When Zn_Pd (4-fold site) in La2Pd3IrSn4 intermetallic (space group C222) (1 in every 9 substituted) is calculated with SevenNet-0 (machine-learned potential), the ΔE_sub is 0.8 eV. We ran MS-B86bl on the (110) surface of MnAgAl2 (space group P4/mmm) (5.9 Å film) and found that its net magnetic moment μ is 0.8 μB per atom. When Ta substituting for Sc in ScNiZn4 (space group Pmma) (1 in 4) is calculated with HISS, the electronic DOS in a window of about ±0.4 eV centered on the Fermi energy is 0.313 states/eV per atom. We ran PET-OMAD-S (machine-learned potential) on Br_Se (site 2 of 2) in Ag2HgSiSe3Te (space group Cm) (1 in every 12 substituted) and found that its ΔE_sub is -0.1 eV. When a (110)-oriented surface of Fe4CoPt2Ni intermetallic (space group P4mm) (7.5 Å slab) is calculated with DFT-PBEsol, the surface energy per unit area is 2.6 J/m^2. When the (010) surface of Ti3Ru3Ni2Al2 (space group Amm2) (6.2 Å film) is calculated with DFT-r2SCAN, the surface energy per unit area is 2.4 J/m^2. We ran PBEsol+SOC on TbHO2 (space group P21/m) and found that its maximum site-projected spin moment is 5.756 μ_B and its largest orbital moment magnitude on any atom is 1.480 μ_B. When it is measured, the ordered moment is 8.02 μB (for Tb, 4.2 K, neutron powder diffraction). We ran r²SCAN+D4 on N substituting for S (next to 1 Cd and 3 Mg) in Mg2Cd3S3Se2 (space group Cm) (1 in 9) (remark: doubtful: it includes the strain energy of another functional's geometry) and found that its ΔE_sub is 4.1 eV.